Computed values

- YAl2Ge2 [P-3m1]: DFT (PBEsol) volume 20.4 Å³ per atom; vs experiment: volume = 20.52 Å³/atom (diffraction)
- SnCsI2Br perovskite [P4/mmm], Pmmm-type ordering: DFT (r2SCAN) volume 45.3 Å³ per atom
- Fe3Cr3Ge2 [P-6m2]: MACE-MPA-0 (machine-learned potential) volume 11.8 Å³ per atom
- tetragonal HfO2: PET-OMat-S (machine-learned potential) volume 11.2 Å³ per atom; vs experiment: HfO2 (P21/c): volume = 11.53 Å³/atom (diffraction)
- HgCd2S2Se [P3m1], biaxially strained by +0.8% in the (0001) plane: PET-OMAD-S (machine-learned potential) volume 26.2 Å³ per atom
- Ni2Rb3KO4 [Amm2]: DFT (PBE) volume 23.0 Å³ per atom
- Al2TiHf3C2 [P-3m1]: DFT (PBE) volume 16.1 Å³ per atom
- Al6P5As [Cm]: MACE-MPA-0 (machine-learned potential) volume 21.4 Å³ per atom
- NbRuCo [Imma], -1% biaxial strain in the (100) plane: PET-OMat-S (machine-learned potential) volume 14.1 Å³ per atom
- TiGe2O6 [C2]: WC volume 14.5 Å³ per atom
- MgHgSe2 [R3m]: RPBE volume 30.6 Å³ per atom
- LaBaLiTeO6 [F-43m]: DFT (r2SCAN) volume 12.8 Å³ per atom
- Sn3As2 [Pn-3m], at 1 GPa: DFT (PBEsol) volume 29.3 Å³ per atom
- Hf3ZrNb2N6 [P3m1], -1.2% biaxial strain in the (0001) plane: PET-OMat-S (machine-learned potential) volume 11.4 Å³ per atom
- CdHgSSe [P3m1]: PBE+D3(BJ) volume 27.2 Å³ per atom
- AlGaInSb3 [P3m1]: DFT (PBEsol) volume 30.7 Å³ per atom
- Si3Ge2C3 [Cmm2], biaxially strained by -1.5% in the (001) plane: GFN1-xTB (tight binding) volume 14.0 Å³ per atom
- Cr3Y4B6 [R-3m]: DFT (PBE) volume 13.9 Å³ per atom
- K2AuInBr6 [Fm-3m]: PET-OMAD-S (machine-learned potential) volume 31.7 Å³ per atom
- AlGaN2 [P3m1], biaxially strained by -0.75% in the (11-20) plane: PET-OMat-S (machine-learned potential) volume 11.1 Å³ per atom
- ThAsTe [P4/nmm]: DFT (r2SCAN) volume 27.7 Å³ per atom
- zinc-blende SiGe: DFT (PBE) volume 21.9 Å³ per atom
- TiHfPb2O6 [P4mm], at 15 GPa: DFT (PBE) volume 12.5 Å³ per atom
- HfZr2Ti2N5 [Immm], -0.5% biaxial strain in the (001) plane: PET-OMat-S (machine-learned potential) volume 11.1 Å³ per atom
- Sn3Si [P3m1]: GFN1-xTB (tight binding) volume 30.7 Å³ per atom
- Au2P3 [C2/m], +1.5% strain applied along the [001] axis: DFT (PBEsol) volume 18.6 Å³ per atom; vs experiment: unstrained Au2P3 (C2/m): volume = 18.77 Å³/atom (diffraction)
- GeSi7 [I-42m]: GFN1-xTB (tight binding) volume 22.3 Å³ per atom
- Pb2SnGe3 [I-4m2]: DFT (PBE) volume 32.3 Å³ per atom
- SnGeSeTe [R3m]: DFT (LDA) volume 26.0 Å³ per atom
- CaGeMoO6 [P312]: DFT (PBE) volume 12.8 Å³ per atom
- Ga2PAs [R3m]: SevenNet-0 (machine-learned potential) volume 22.2 Å³ per atom
- Ga3AlSb4 [Cm]: PET-OMAD-S (machine-learned potential) volume 28.7 Å³ per atom